Experimentally, CuSe2 (Pa-3) has a band gap of 0 eV (a metal, no gap). Calculations on CuSe2 [R-3m] with DFT-PBEsol yield a calculated band gap of 0.00 eV. Calculations on Na2PtSe2 [Cmc21] with DFT-HSE06 yield a calculated band gap of 1.83 eV. With DFT-r2SCAN, we obtain for SrCaSn6 [Fm-3m] a calculated band gap of 0.00 eV. Calculations on KBF4 [I-42m, tetragonal] with DFT-r2SCAN yield a calculated band gap of 8.74 eV.